DFT results

crystal & space group & case & theory & remark & result & experiment \\
\hline
BaSrAg2Au2Sn2Se8 & P2 & -1% biaxial strain in the (001) plane & HSE06 & - & calculated E_gap 1.31 eV & - \\
G-phase MnAl12 & - & +0.75% biaxial strain in the (001) plane & r2SCAN & - & calculated density 3.062 g/cc; mean nearest-neighbour distance 2.649 angstrom; shortest Mn–neighbor distance in the first coordination shell 2.642 angstrom; longest Mn bond length in the first coordination shell 2.653 angstrom; strain along the (001) plane normal -0.396 % & - \\
Hf3Co4Ge4 & No. 71 & - & PBEsol & - & near-Fermi-level density of states (DOS, window half-width ≈ 0.4 eV) 0.691 states/eV per atom & - \\
Sr3Ga & No. 123 & - & LDA & - & volume 37.2 Å³ per atom & - \\
CoSnO3 & No. 148 & - & PBEsol & - & near-Fermi-level density of states (DOS, window half-width ≈ 0.2 eV) 0.753 states/eV per atom; spin polarization near the Fermi level -99.31 %; highest spin moment of any atom 2.572 Bohr magnetons & - \\
AgCuAuI2Br2 & No. 40 & - & r2SCAN-L & - & near-Fermi-level density of states (DOS, window half-width ≈ 0.4 eV) 0.809 states/eV per atom & - \\
BaSrSc2F10 & No. 5 & - & EV93 & doubtful & hole effective mass (harmonic mean over directions) 8.612 m_e & - \\
GeSi4C5 & No. 156 & on the lattice of SnSi4C5 & GFN1-xTB (tight binding) & - & bulk modulus B0 184 GPa & - \\
TaWIr3Co3 & No. 38 & at 20 GPa & r2SCAN & - & lattice parameter a 4.236 angstrom; b lattice parameter 5.299 angstrom; lattice constant c 9.017 angstrom; calculated density 18.35 g/cc; mean nearest-neighbour distance 2.545 angstrom; shortest W–neighbor distance in the first coordination shell 2.515 angstrom & - \\
C6H2Cl2O4 & No. 14 & +1% biaxial strain in the (001) plane & rVV10 & doubtful: the cell isn't fully relaxed & hole effective mass (harmonic mean over directions) 2.835 m_e; strain energy Es 0.256 meV atom⁻¹; mean in-plane stress σ∥ (positive = tensile) 0.323 GPa & - \\
Ir2AgRh3Ni2Al8 & No. 38 & - & HSE06 & - & near-Fermi-level density of states (DOS, window half-width ≈ 0.4 eV) 0.269 states/eV per atom & - \\
Ag2CuAl3 & No. 156 & - & PBEsol & - & near-Fermi-level density of states (DOS, window half-width ≈ 0.2 eV) 0.298 states/eV per atom & - \\
Co9AgCu2 & P-1 & -1% biaxial strain in the (001) plane & HSE06 & - & calculated E_gap 0.00 eV & - \\
Ba2BiBr & R-3m & -2% biaxial strain in the (0001) plane & HSE06 & - & calculated direct band gap 1.484 eV; strain energy Es 4.341 meV atom⁻¹; mean in-plane stress σ∥ (positive = tensile) -0.857 GPa & - \\
Ag2HgSiSTe3 & No. 8 & - & LDA & - & formation energy from the elements -0.10 eV/atom & - \\
Hg2Be4SeTe5 & P3m1 & - & BEEF-vdW & - & formation energy from the elements -0.17 eV/atom & - \\
orthorhombic InVO4 & - & at 5 GPa & HSE06 & - & calculated direct band gap 4.850 eV & - \\
V9Cu & No. 65 & - & SCAN & - & calculated E_gap 0.00 eV & - \\
WPt5 & No. 123 & - & MACE-MPA-0 (machine-learned potential) & - & C44 72.87 GPa; νH 0.374; polycrystalline longitudinal sound velocity 4.179 km s⁻¹; transverse sound velocity vt of the polycrystalline aggregate 1.876 km s⁻¹; θD from elastic constants 251.5 K & - \\
C13H10N4Te5 & No. 5 & +0.75% biaxial strain in the (010) plane & rVV10 & - & volume 14.9 Å³ per atom & - \\
Pb3O4 & Pbam & at 3 GPa & r2SCAN & - & electron band mass 0.55 m_e & - \\
Sc2MnCuGa4 & No. 38 & - & PBEsol & - & near-Fermi-level density of states (DOS, window half-width ≈ 0.2 eV) 0.565 states/eV per atom; spin polarization near the Fermi level -39.25 %; highest spin moment of any atom 2.422 Bohr magnetons & - \\
SrCu2GeSb2 & No. 164 & -2% biaxial strain in the (0001) plane & vdW-DF-C09 & - & near-Fermi-level density of states (DOS, window half-width ≈ 0.2 eV) 0.115 states/eV per atom & - \\
MgAu2Ga & No. 225 & - & MS1 & - & volume 16.5 Å³ per atom & MgAu2Ga (P63/mmc): volume 17.91 Å³/atom (297 K, diffraction) \\